Calculated properties

Q: What does PET-OMat-S (machine-learned potential) give for Cu3CoN (copper cobalt nitride) (space group No. 160)?
A: The formation energy is 0.4 eV per atom.

Task: estimate the LAK result for Sr2ZrTiO6 (strontium zirconium titanium oxide) (space group No. 124) (remark: doubtful: it includes the strain energy of another functional's geometry).
Answer: energy relative to the I4/m order 13.55 meV/atom

Task: estimate the PBEsol result for Al1 Mg1 O5 P1 (space group No. 14) (+3.38% shear strain between [010] and [001]).
Answer: energy relative to the unstrained cell 1.998 meV/atom and shear stress 1.498 GPa

Task: estimate the PBEsol result for Mg2 S1 Te3 Zn2 (space group No. 6).
Answer: density 4.415 g/cm³, mean distance to the nearest neighbour 2.549 Å, lattice constant a 7.362 Å, lattice constant b 4.272 Å, lattice constant c 7.508 Å and β of the conventional cell 108.8 °

Task: estimate the r2SCAN result for ordered Cd0.5Hg0.5Te (space group No. 26) (+1.2% uniaxial strain along [100]).
Answer: volume 36 Å³ per atom

Q: What does r2SCAN give for ordered In0.625Ga0.375Te (space group No. 5)?
A: The hole mass (harmonic mean over directions) is 0.280 m_e.

Q: What does PBE give for wurtzite SiC (-1% biaxial strain in the (0001) plane)?
A: The lowest optical phonon at the zone centre (negative if imaginary) is 256.7 cm⁻¹ and the mean electronic relative permittivity is 7.043.
In experiments on unstrained SiC (P63mc), the electronic permittivity is 6.51 (in the basal plane, long-wavelength limit of Cauchy fit to measured indices).

Task: estimate the HSE06 result for LiCrS2 (lithium chromium sulfide) (space group No. 12) (+1.6% biaxial strain in the (001) plane, other dimensions held).
Answer: calculated band gap 2.2 eV

Task: estimate the PBE0@PBE result for cubic perovskite RbPbBr3.
Answer: calculated band gap 2.9 eV

Q: What does LDA give for cubic Li2S?
A: The calculated band gap is 3.2 eV.

Q: What does SCAN give for a 2D sheet of Ga1 S1 Se1 Tl1 (remark: doubtful)?
A: The electron affinity is 4.1 eV.

Q: What does r2SCAN give for Sr4Mn2TlO9 (strontium manganese thallium oxide) (space group No. 42)?
A: The magnetic moment is 0.4 μB per atom.

Q: What does PBE give for Ba1 Cl1 P1 Ti1 (space group No. 160) (remark: doubtful: it includes the strain energy of another functional's geometry)?
A: The formation energy is -1.1 eV per atom.

Task: estimate the PBEsol result for AuCuSn2 intermetallic (space group No. 187).
Answer: lattice constant a 4.231 Å, lattice constant c 10.51 Å, density 10.15 g/cm³, mean distance to the nearest neighbour 2.637 Å, shortest distance from Au to its first shell of neighbours 2.615 Å and longest distance from Au to its first shell of neighbours 2.841 Å

Q: What does SCAN give for W2GeSi3 (space group P2/m) (remark: doubtful: it includes the strain energy of another functional's geometry)?
A: The formation energy is -0.2 eV per atom.

Q: What does LDA give for GaIn3O6 (space group R3)?
A: The formation energy is -2.0 eV per atom.